Calculated properties

Q: What does r²SCAN+rVV10 give for InAsS3 (space group Cmc21) (remark: without LO-TO splitting)?
A: The highest phonon wavenumber at q = 0 (without LO–TO splitting) is 344 cm^-1.

Q: What does r2SCAN give for orthorhombic K2Cu(CO3)2 (space group Fdd2, no. 43) (remark: without LO-TO splitting)?
A: The highest phonon wavenumber at q = 0 (without LO–TO splitting) is 1548 cm^-1.

Task: estimate the r2SCAN result for K3ScSi2O7 (space group P63/mmc) (remark: without LO-TO splitting).
Answer: highest phonon wavenumber at q = 0 (without LO–TO splitting) 1090 cm^-1

Task: estimate the r²SCAN+rVV10 result for rhombohedral SiAsSe3 (space group R-3, no. 148) (remark: without LO-TO splitting).
Answer: highest phonon wavenumber at q = 0 (without LO–TO splitting) 545 cm^-1

Task: estimate the r2SCAN result for Cu2Ga2TeSe3 (space group C2) (remark: without LO-TO splitting).
Answer: highest phonon wavenumber at q = 0 (without LO–TO splitting) 238 cm^-1

Q: What does r²SCAN+U give for monoclinic MnPtSbO6 (space group C2/c, no. 15) (remark: without LO-TO splitting)?
A: The highest phonon wavenumber at q = 0 (without LO–TO splitting) is 658 cm^-1.

Task: estimate the r²SCAN+U result for monoclinic BaGaWO5 (space group C2/c, no. 15) (remark: has imaginary modes; without LO-TO splitting).
Answer: highest phonon wavenumber at q = 0 (without LO–TO splitting) 825 cm^-1

Q: What does r2SCAN give for monoclinic BiRuTe (space group P21/c, no. 14) (remark: without LO-TO splitting)?
A: The highest phonon wavenumber at q = 0 (without LO–TO splitting) is 244 cm^-1.

Task: estimate the PBEsol+U result for scheelite-type EuMoO4 (remark: without LO-TO splitting).
Answer: highest phonon wavenumber at q = 0 (without LO–TO splitting) 880 cm^-1

Task: estimate the r²SCAN+rVV10 result for hexagonal Rb2Te2 (space group P-62m, no. 189) (remark: without LO-TO splitting).
Answer: highest phonon wavenumber at q = 0 (without LO–TO splitting) 178 cm^-1

Task: estimate the r2SCAN result for rhombohedral Ca2YSbO6 (space group R3, no. 146) (remark: without LO-TO splitting).
Answer: highest phonon wavenumber at q = 0 (without LO–TO splitting) 725 cm^-1

Q: What does r²SCAN+rVV10 give for monoclinic Pb2Te3 (space group C2/c, no. 15) (remark: without LO-TO splitting)?
A: The highest phonon wavenumber at q = 0 (without LO–TO splitting) is 164 cm^-1.

Task: estimate the r2SCAN result for rhombohedral NaCd4P3 (space group R-3m, no. 166) (remark: without LO-TO splitting).
Answer: highest phonon wavenumber at q = 0 (without LO–TO splitting) 271 cm^-1

Task: estimate the r2SCAN result for thiospinel MgCr2S4 (remark: without LO-TO splitting).
Answer: highest phonon wavenumber at q = 0 (without LO–TO splitting) 382 cm^-1

Task: estimate the r2SCAN result for apatite-type Pb5V3O12Cl (remark: has imaginary modes; without LO-TO splitting).
Answer: highest phonon wavenumber at q = 0 (without LO–TO splitting) 872 cm^-1

Task: estimate the r2SCAN result for NaCl-type TbS (remark: without LO-TO splitting).
Answer: highest phonon wavenumber at q = 0 (without LO–TO splitting) 277 cm^-1

Task: estimate the r²SCAN+rVV10 result for Ba(O2)5 (space group P4/mmm) (remark: has imaginary modes; without LO-TO splitting).
Answer: highest phonon wavenumber at q = 0 (without LO–TO splitting) 1607 cm^-1

Q: What does r²SCAN+U give for Sr2PbO4-type Mn2GeO4 (remark: without LO-TO splitting)?
A: The highest phonon wavenumber at q = 0 (without LO–TO splitting) is 673 cm^-1.

Task: estimate the r2SCAN result for CaZnGe2O6 (space group C2/c) (remark: without LO-TO splitting).
Answer: highest phonon wavenumber at q = 0 (without LO–TO splitting) 875 cm^-1
In experiments on CaZnGe2O6 (C2/c), the highest zone-centre phonon is 850.6 cm⁻¹ (polycrystal, 298 K, Raman spectroscopy).

Task: estimate the r2SCAN result for Dy2O3 (space group P-3m1) (remark: without LO-TO splitting).
Answer: highest phonon wavenumber at q = 0 (without LO–TO splitting) 515 cm^-1
Experiment gives Dy2O3 (Ia-3) a highest zone-centre phonon of 589 cm⁻¹ (powder, Raman).

Task: estimate the r²SCAN+rVV10 result for monoclinic C8H14O12Sr2 (space group P21/c, no. 14) (remark: without LO-TO splitting).
Answer: highest phonon wavenumber at q = 0 (without LO–TO splitting) 3636 cm^-1

Q: What does r²SCAN+U give for rhombohedral FeIn(BO3)2 (space group R-3, no. 148) (remark: without LO-TO splitting)?
A: The highest phonon wavenumber at q = 0 (without LO–TO splitting) is 1235 cm^-1.

Q: What does r2SCAN give for SrBr2·H2O (space group Pnma) (remark: without LO-TO splitting)?
A: The highest phonon wavenumber at q = 0 (without LO–TO splitting) is 3690 cm^-1.

Q: What does r²SCAN+U+rVV10 give for monoclinic In2TiF6 (space group C2/m, no. 12) (remark: has imaginary modes; without LO-TO splitting)?
A: The highest phonon wavenumber at q = 0 (without LO–TO splitting) is 594 cm^-1.

Q: What does r2SCAN give for cubic double perovskite Sr2AlNbO6 (remark: without LO-TO splitting)?
A: The highest phonon wavenumber at q = 0 (without LO–TO splitting) is 848 cm^-1.

Q: What does r²SCAN+rVV10 give for tetragonal ZnInAlTe4 (space group I-4, no. 82) (remark: without LO-TO splitting)?
A: The highest phonon wavenumber at q = 0 (without LO–TO splitting) is 316 cm^-1.

Task: estimate the r²SCAN+rVV10 result for monoclinic GeSeS (space group P21/c, no. 14) (remark: without LO-TO splitting).
Answer: highest phonon wavenumber at q = 0 (without LO–TO splitting) 400 cm^-1

Task: estimate the r2SCAN result for trigonal LaInTeO6 (space group P-31c, no. 163) (remark: without LO-TO splitting).
Answer: highest phonon wavenumber at q = 0 (without LO–TO splitting) 709 cm^-1

Q: What does r2SCAN give for Ti4GaC3 (space group P63/mmc) (remark: without LO-TO splitting)?
A: The highest phonon wavenumber at q = 0 (without LO–TO splitting) is 700 cm^-1.

Task: estimate the r2SCAN result for sulfoapatite Ba10(PO4)6S (remark: without LO-TO splitting).
Answer: highest phonon wavenumber at q = 0 (without LO–TO splitting) 1079 cm^-1

Task: estimate the r2SCAN result for genthelvite (Zn4Be3Si3O12S) (remark: without LO-TO splitting).
Answer: highest phonon wavenumber at q = 0 (without LO–TO splitting) 1013 cm^-1

Task: estimate the r2SCAN result for monoclinic AgPdP2O7 (space group C2, no. 5) (remark: has imaginary modes; without LO-TO splitting).
Answer: highest phonon wavenumber at q = 0 (without LO–TO splitting) 1112 cm^-1